[optPBE-vdW] ceria (CeO2) in Fm-3m, +0.5% biaxial strain in the (111) plane: energy relative to the unstrained structure = 0.355 meV atom⁻¹, half-trace of the in-plane stress tensor (compression negative) = 1.040 GPa
[PET-OMat-S (machine-learned potential)] CaPdAg in Imma: heat of formation = -0.52 eV per atom
[HSE06 hybrid DFT] Rb2AuCl in R-3m: cell length a = 4.836 Å, lattice parameter c = 24.23 Å, density = 4.095 g/cm^3, average nearest-neighbour interatomic distance = 3.405 Å
[DFT-LDA] rocksalt CdO: near-Fermi-level density of states (DOS, window half-width ≈ 0.4 eV) = 0.309 states/eV per atom
[PET-OMat-S (machine-learned potential)] monoclinic HfO₂ in P2₁/c, monoclinic, biaxially strained by +2% in the (010) plane, cell otherwise fixed: energy relative to the unstrained structure = 12.39 meV atom⁻¹, half-trace of the in-plane stress tensor (compression negative) = 8.139 GPa
[mBEEF] NbSiC in P4/nmm: atomic volume = 11.7 Å3/atom
[revPBE0] orthorhombic CaNO₂Sb in Ima2, orthorhombic, at the lattice parameters of SrSbNO₂: calculated energy band gap = 1.89 eV
[SCAN] orthorhombic ordered Sn₀.₅Si₀.₅PbO₄ in Cmmm, orthorhombic: atomic volume = 11.9 Å3/atom
[PET-OMat-S (machine-learned potential)] Li2AlGaI8 in C2: transverse sound velocity vt of the polycrystalline aggregate = 0.837 km/s, Debye characteristic temperature from elastic data = 77.74 K
[HSE06 hybrid DFT] cubic Mg₄RbSr in F4̄3m, cubic (remark: doubtful): near-Fermi-level density of states (DOS, window half-width ≈ 0.2 eV) = 0.731 states/eV per atom
[PET-OMat-S (machine-learned potential)] rhombohedral Cu₂NiSr in R3m, rhombohedral: C44 = 12.98 GPa, ν_VRH = 0.308, polycrystalline longitudinal elastic wave velocity vl = 4.033 km/s, transverse sound velocity vt of the polycrystalline aggregate = 2.125 km/s, Debye characteristic temperature from elastic data = 263.1 K
[r2SCAN meta-GGA] monoclinic ordered CdS₀.₇₅Te₀.₂₅ in Cm, monoclinic: cell length a = 15.78 Å, cell parameter along the b axis = 4.288 Å, lattice parameter c = 7.387 Å, density = 5.058 g/cm^3, average nearest-neighbour interatomic distance = 2.585 Å, cell angle beta (conventional cell) = 117.8 °
[DFT-LDA] Bi2TeO6 in Ccce: calculated direct band gap = 1.689 eV
[TASK] Sr2LaAgF8 in I4/mmm: calculated energy band gap = 5.59 eV
[vdW-DF2] monoclinic Co₂Fe in C2/c, monoclinic, uniaxial strain ε = +1.2% along [010]: near-Fermi-level density of states (DOS, window half-width ≈ 0.2 eV) = 0.979 states/eV per atom, spin polarization around the Fermi energy = -64.50 %, maximum local spin moment = 2.567 μB
[GGA-PBEsol] D022 Al₃Ti in I4/mmm, tetragonal: Debye characteristic temperature from elastic data = 679.9 K; vs experiment: Debye temperature = 681 K (single crystal, 295 K, from elastic constants, ultrasonic velocities)
[PBEsol on HSE06 bands with spin–orbit coupling] orthorhombic Al₂AsGaP₂ in Imm2, orthorhombic: isotropically averaged electron mobility μe at 300 K = 392.5 cm²/(V s), directionally averaged hole mobility at 300 K = 216.1 cm²/(V s)
[HSE06 hybrid DFT] tetragonal C₂CrMoTaV in P4mm, tetragonal, uniaxial strain ε = +1% along [110] (remark: without LO-TO splitting): highest Γ-point phonon frequency = 732 cm-1
[PET-OMat-S (machine-learned potential)] tetragonal MgN₂Sn in I4₁/amd, tetragonal (remark: without LO-TO splitting): highest Γ-point phonon frequency = 562 cm-1
[r2SCAN meta-GGA] monoclinic BaO₆ScSrTa in Cm, monoclinic: heat of formation = -3.49 eV per atom
[GGA-PBEsol] tetragonal Pt₂ScSi₂ in I4/mmm, tetragonal (remark: without LO-TO splitting): highest Γ-point phonon frequency = 544 cm-1
[r2SCAN meta-GGA] monoclinic Cl₂FLu in C2/c, monoclinic: heat of formation = -3.14 eV per atom
[GFN1-xTB (tight binding)] tetragonal B₂NP in P4̄m2, tetragonal: C13 = 135.2 GPa, C33 = 456.6 GPa, C44 = 220.5 GPa, ν_VRH = 0.181, empirically estimated Vickers hardness = 28.81 GPa, polycrystalline longitudinal elastic wave velocity vl = 12.53 km/s
[HSEsol] cubic Cu in Fm3̄m, cubic, [001]–[110] shear strain: +1.8%: calculated energy band gap = 0.00 eV; vs experiment: unstrained Cu (Fm-3m): band gap = 0 eV (a metal, no gap)
[GGA-PBEsol] orthorhombic CN₂Nb₂Ti₂ in Imm2, orthorhombic, at the lattice parameters of Nb₂Mo₂CN₂: room-temperature resistivity = 38.8 uOhm cm
[HSE06 hybrid DFT] monoclinic Al₂InN₆Sc₂Y in Cm, monoclinic: average nearest-neighbor distance around Y (CN = 6) = 2.337 Å, average nearest-neighbor distance around In (CN = 6) = 2.297 Å
[r2SCAN meta-GGA] SnSiGe2 in Pmm2: atomic volume = 24.9 Å3/atom
[rVV10] trigonal S₃SeTe₂Ti₃ in P31m, trigonal: heat of formation = -1.13 eV per atom
[HSE06 hybrid DFT] tetragonal Pd₂PtSc in P4/mmm, tetragonal, 10 GPa: softest optical mode frequency at q = 0 (negative if unstable) = 138.4 cm-1
[PBEsol+D3(BJ)] monoclinic AuRbSe₂Te in C2/c, monoclinic: heat of formation = -0.38 eV per atom
[rSCAN] TaTi2W3C3 in P3m1: atomic volume = 12.7 Å3/atom
[HSE06 hybrid DFT] tetragonal Ta₂TiW₃ in P4/mmm, tetragonal (remark: without LO-TO splitting): highest Γ-point phonon frequency = 278 cm-1